DFT results

Calculations on a neutral As vacancy in ZnSnAsSb in R3m (28 atoms per supercell, pure elements as reference) with PBE+D3(BJ) (remark: doubtful: it includes the strain energy of another functional's geometry) yield an energy of formation of 1.3 eV.

Calculations on the (11-20) surface of In3Al2P4As in R3m (6.1 Å thick) with PBEsol+D3(BJ) yield an electron affinity (EA) of 4.7 eV.

Calculations on the (11-20) surface of GeS in R3m (5.6 Å film) with DFT (PBE) yield an electron affinity (EA) of 4.1 eV. Experiment gives GeS (Pnma) an electron affinity of 4.11 eV (photoemission ionisation energy minus band gap).

With DFT (PBEsol), we obtain for the (10-10) surface of NiCuSb2 in P-3m1 (14.0 Å thick) a near-Fermi-level density of states (DOS, window half-width ≈ 0.2 eV) of 0.432 states/eV per atom.

With PBE+D3(BJ), we obtain for Cd2GeSiO6 in R3 an electron effective mass m* of 0.22 m_e.

Calculations on a 2D sheet of HfSSe in P3m1 (1-layer-thick film) with DFT (PBE) (remark: doubtful) yield an ionisation energy of 6.0 eV.

With DFT (PBEsol), we obtain for the (110) surface of ordered Mg0.5Cd0.5S in P4/mmm (13.3 Å thick) a surface energy σ of 0.4 J/m².

Calculations on Na3LiBr3Cl in R3m with DFT (PBEsol) (remark: doubtful: it includes the strain energy of another functional's geometry) yield a mixing enthalpy with respect to P-43m Na3LiBr4 and P-43m Na3LiCl4 of 1.727 meV/atom.

Calculations on a (010) film of PtZnGa8 (about 12 Å thick (on the ordered crystal's own axes), with Ge for the outermost Ga) with DFT (PBE) yield a work function φ of 4.6 eV.

With DFT (PBEsol), we obtain for a neutral Ge vacancy (site 2 of 2) in Sn3Ge2SiN8 in Pm (28-atom cell) an average outward relaxation of the first-neighbor shell around the defect of 0.133 angstrom and a max. displacement of host atoms of 0.355 angstrom.

Calculations on a neutral As-on-In antisite defect (next to 2 As and 2 Sb) in In2AlGaAs3Sb in Pm (cell size N_atoms = 32) with r2SCAN meta-GGA yield an average outward relaxation of the first-neighbor shell around the defect of -0.020 angstrom and a max. displacement of host atoms of 0.089 angstrom.

With DFT (PBEsol), we obtain for a neutral S vacancy in SnGeSSe in R3m (28 atoms per supercell, pure elements as reference) an energy of formation of 2.1 eV.